Simulation summary

| Formula | Space group | System | observed | Method | Remark | Result |
|---|---|---|---|---|---|---|
| Y-123 (YBa₂Cu₃O₇) | - | +2% uniaxial strain parallel to [100] | unstrained YBa2Cu3O7 (Pmmm): volume = 13.24 Å³/atom (diffraction) | DFT (PBEsol) | - | cell volume per atom 13.0 Å³ per atom |
| NiAu2O4 | I41/a | - | - | PET-OMAD-S (machine-learned potential) | - | bulk modulus B_0 150 GPa |
| Ge8SSe7 | Pm | -1.5% biaxial strain in the (001) plane | - | LAK | - | harmonic mean of the directional hole effective masses 0.336 mₑ |
| tetragonal tin(II) oxide | - | initial space group Cmce | bulk modulus = 35 GPa | r2SCAN+D3(BJ)-ATM | - | bulk modulus B_0 43 GPa |
| MgZr2O5 | Cmcm | +1.5% biaxial strain in the (001) plane, other dimensions held | - | DFT (PBEsol) | doubtful | harmonic mean of the directional hole effective masses 1.087 mₑ |
| MgFe2F8 | I422 | - | - | PBE+U | - | highest spin moment of any atom 4.420 μ_B |
| tetragonal caesium perrhenate | I4₁/amd, #141 | - | - | vdW-DF | - | cell volume per atom 22.6 Å³ per atom |
| Zn5SeTe4 | Imm2 | +2.25% biaxial strain in the (001) plane | - | DFT (r2SCAN) | - | cell volume per atom 27.8 Å³ per atom |
| Hf₅Al₂C₃ | R3̄m, #166 | - | - | rVV10 | doubtful | density of states N(E) averaged over approximately E_F ± 0.2 eV 0.243 states/eV per atom |
| In₄PAs₂Sb | Cm, #8 | - | - | DFT (PBE) | - | enthalpy of formation -0.20 eV per atom |
| BiSnSbS₄ | - | 2D sheet | - | AM05 | doubtful | electron affinity χ 5.15 eV |
| tetragonal barium metatitanate | - | - | formation enthalpy = -1659.8 kJ/mol (298 K) | DFT-LDA | - | enthalpy of formation -3.48 eV per atom |
| WMoO₆ | P4/n, #85 | -2.25% uniaxial strain parallel to [100] | - | DFT (PBE) | - | length of lattice vector c 8.202 angstrom; density 5.587 g/cc; nearest-neighbor distance averaged over all atoms 1.817 angstrom; smallest first-neighbour distance of tungsten 1.747 angstrom; maximum distance from W to its first-shell neighbors 1.917 angstrom; mean strain normal to the load axis 0.266 % |
| RuMo₄ | I4/mmm, #139 | - | - | DFT-LDA | - | density of states N(E) averaged over approximately E_F ± 0.2 eV 0.876 states/eV per atom |
| Fe2PtPd | P4/mmm | spins alternating (110) planes | - | DFT (PBEsol) | - | net magnetization 0.00 Bohr magnetons per atom |
| CeNiSi₂ | Cmcm, #63 | - | - | MACE-MPA-0 (machine-learned potential) | - | cell volume per atom 17.1 Å³ per atom |
| In₃GaN₄ | C2/m, #12 | under biaxial strain of +1.6% in the (001) plane | - | HSE06@PBE | - | theoretical band gap 0.96 eV |
| TiC3O8 | Cmmm | - | - | hybrid DFT (HSE06) | - | theoretical minimum vertical band gap 2.298 eV |
| ilmenite-type lithium metatantalate | - | - | - | vdW-DF-cx | - | lowest optical phonon frequency at Γ (imaginary shown as negative) 120.8 cm-1 |
| CeLi₂P₂ | P4/nmm, #129 | - | - | MACE-MPA-0 (machine-learned potential) | - | G_Hill 29.35 GPa; Hill-averaged Young's modulus 73.90 GPa; c11 105.5 GPa; c12 11.42 GPa; c13 33.65 GPa; c33 91.91 GPa |
| FeNi₂Se₄ | Fd3̄m, #227 | at the lattice parameters of FeNi₂S₄ | - | DFT (PBEsol) | - | nearest-neighbor distance averaged over all atoms 2.138 angstrom; mean bond length between the Se site and its 4 nearest neighbours 2.219 angstrom |
| ZrMoSi2 | R-3m | - | - | DFT (PBE) | without LO-TO splitting | top zone-centre optical mode 348 cm-1 |
| hexagonal tantalum disilicide | - | +3% uniaxial strain parallel to [11̄00] | - | DFT (PBEsol) | - | density of states N(E) averaged over approximately E_F ± 0.2 eV 0.353 states/eV per atom; elastic strain energy 13.35 meV per atom; longitudinal stress in uniaxial tension (+) or compression (−) 9.560 GPa |
| wurtzite indium monophosphide | - | +3.6% uniaxial strain parallel to [0001] | - | PET-OMat-S (machine-learned potential) | - | elastic strain energy 11.31 meV per atom; longitudinal stress in uniaxial tension (+) or compression (−) 3.735 GPa |